First-principles data

YAgSnSe3 [No. 156] was studied in r²SCAN+rVV10, where its compression modulus equals 55 GPa. Ni2SiO4 [Fd-3m] (temperature: 300, grain: 20) was studied in Boltzmann equation in r²SCAN+U (remark: without scattering by spins), where its average lattice thermal conductivity at 300 K from the Boltzmann transport equation with r2SCAN+U equals 28.11 W/(m K), its lattice thermal conductivity along the least conductive direction at 300 K (BTE, r2SCAN+U) equals 28.11 W/(m K), its κL,max/κL,min at 300 K from the r²SCAN+U phonon BTE equals 1.00 and its average lattice thermal conductivity at 300 K for a grain size of 20 nm (r2SCAN+U) equals 7.0 W/(m K). CaCO3 [No. 9] was studied in DFT (r2SCAN), where its net magnetization equals 0.00 μ_B/atom. Within DFT (r2SCAN), Rh3Zn2Al [No. 65] (spin-orbit: if heavy) is found to have a phonon-limited resistivity at 300 K along the most conductive direction (r2SCAN, with any spin-orbit correction) of 3.79 μΩ cm, a resistivity anisotropy ρ_max/ρ_min (r2SCAN, with any spin-orbit correction) of 1.16, a resistivity due to phonon scattering at 77 K, calculated with Ziman's formula of 0.61 μΩ cm, a phonon-limited TCR at 300 K (r2SCAN, including any SOC correction) of 0.366 % per K, an electron Drude lifetime τD at T = 300 K from r2SCAN, with spin–orbit correction if any of 31.4 fs and a plasma energy ħω_p calculated with r2SCAN, including any SOC shift of 6.20 eV. Pb2ScNbO6 [No. 146] was studied in hybrid DFT (HSE06), where its calculated minimum vertical gap between the valence and conduction bands equals 4.09 eV, its bandgap calculated with spin–orbit coupling (SOC) equals 3.80 eV and its crystallographic density Dx equals 7.89 g/cm³. Experiment gives Pb2ScNbO6 (alloy, Pm-3m) a band gap of 3.2 eV (optical absorption edge). Within DFT (r2SCAN), the BaSrHgSn (111) surface [No. 216] is found to have a surface energy per unit area of 0.49 J m-2. wolframite-type ScNbO4 [No. 13] was studied in DFT (r2SCAN), where its crystallographic density Dx equals 4.80 g/cm³ and its cohesive energy Ec equals 7.00 eV per atom. Within Boltzmann equation in r²SCAN+U, DyMoO3 [No. 62] (temperature: 300) is found to have a mean phonon Γ/ω (r2SCAN+U, 300 K) of 7.0 % and an off-diagonal share of the phonon thermal conductivity at 300 K in an r2SCAN+U BTE calculation of 29.00 %. Sr2PaP3 [No. 12] was studied in r²SCAN+rVV10, where its V/N equals 26.6 A^3/atom. ordered In0.2Al0.8N [No. 4] was studied in r²SCAN+rVV10, where its fully quasi-harmonic mean linear thermal expansivity at T = 300 K computed with r2SCAN equals 3.4 ppm/°C, its degree of cancellation of the positive thermal expansivity contribution by negative-γ phonon modes at T = 300 K (r2SCAN with dispersion correction) equals 1 % and its thermoelastic relaxation strength Δ at 300 K from r2SCAN+vdW equals 2.45 parts per thousand. Within r²SCAN+rVV10, LiMgPdAgSb2 [Pmm2] is found to have a net magnetization of 0.00 μ_B/atom. Na4CdP2 [No. 31] was studied in r²SCAN+rVV10, where its net magnetization equals 0.00 μ_B/atom. Within DFT (r2SCAN), TiRuAl2Si2 [No. 22] is found to have a compression modulus of 159 GPa. Within DFT (r2SCAN), the Li4IrGa2 (0001) surface [No. 166] is found to have a surface energy per unit area of 0.52 J m-2. the Cs4Cd2GeSiTe8 (110) surface [No. 111] was studied in r²SCAN+rVV10 (remark: may be polar), where its surface energy per unit area equals 0.66 J m-2. Within DFT (r2SCAN), TlAg4S3 [No. 123] is found to have a crystallographic density Dx of 6.97 g/cm³, a cohesive energy Ec of 2.92 eV per atom and a density of states at the Fermi level of 0.544 per eV per atom. Within DFT (r2SCAN), CsNiCuP2 [No. 129] is found to have a net magnetization of 0.00 μ_B/atom. Within DFT (r2SCAN), the (001) surface of Fe4Al3 [I4/mmm] is found to have a surface energy per unit area of 1.33 J m-2. Li2CuTiO4 [C2/m] was studied in a learned potential, harmonic, on a structure that the potential relaxed and DFT didn't, where its wavenumber of the lowest-lying q = 0 optical phonon computed with an ML potential (negative for an unstable mode) equals -39 cm-1, its ω_max(Γ) (MLIP, no LO-TO splitting) equals 653 cm-1, its lowest cell-doubling zone-boundary phonon frequency (MLIP, imaginary modes shown as negative) equals -38 cm-1, its frequency of the most unstable phonon mode with a machine-learned interatomic potential (negative, or 0 if all modes are stable) equals -39 cm-1 and its upper limit of the phonon spectrum predicted by an ML potential equals 766 cm-1. Within r²SCANh, InSbO3 [No. 62] is found to have a net magnetization of 0.00 μ_B/atom. Within DFT-PBEsol, the LiPd3H4 (021) surface [No. 55] is found to have a work function φ of 4.46 eV. Within DFT (r2SCAN), Re2Mn3Si [No. 194] is found to have a crystallographic density Dx of 12.60 g/cm³, a cohesive energy Ec of 5.06 eV per atom and a density of states at the Fermi level of 0.50 per eV per atom. Within DFT (r2SCAN), AgCuSiTe3 [No. 9] is found to have a crystallographic density Dx of 5.75 g/cm³, an E_hull (compound itself excluded from the hull) of 21 meV/atom and a cohesive energy Ec of 3.14 eV per atom. Ba2CuTeO6 [No. 36] was studied in r²SCAN+U, where its maximum local magnetic moment equals 0.67 μ_B, its magnetization equals 0.00 T and its energy change from FM to the most stable non-FM ordering equals -4.5 meV per magnetic atom. ScTe3 [No. 63] was studied in vdW-DF3-opt2, where its crystallographic density Dx equals 6.39 g/cm³, its E_hull (compound itself excluded from the hull) equals 53 meV/atom and its density of states at the Fermi level equals 0.31 per eV per atom. Co2P [No. 225] was studied in the RPA on formation and cohesion (on r²SCAN's orbitals) (remark: from ferromagnetic hcp Co), where its formation energy in the random phase approximation equals -0.41 eV per atom. When Co2P (rhomb, Pnma) is measured, the formation enthalpy is -187.4 kJ/mol (298 K). MnCoGe [Pnma] was studied in DFT (r2SCAN), where its magnetization equals 1.20 T, its modulus of the electron spin polarization P(EF) equals 85 % and its energy change from FM to the most stable non-FM ordering equals 53.7 meV per magnetic atom. Measurements on it find a saturation moment per atom of 1.38 μB (TiNiSi type). Within HSEsol, ScPSe4 [No. 12] is found to have a ΔEf of -0.87 eV per atom. TaFe2Ru9Ga2Al4 [C2/m] was studied in DFT (r2SCAN), where its V/N equals 13.5 A^3/atom. Within r²SCAN+rVV10, InS [No. 164] is found to have a net magnetization of 0.00 μ_B/atom. NiGe2 [Fm-3m] was studied in DFT-PBEsol, where its V/N equals 15.2 A^3/atom. SrAcGaTiO6 [No. 146] (no spin) was studied in PBE0, where its calculated VBM–CBM gap equals 5.71 eV.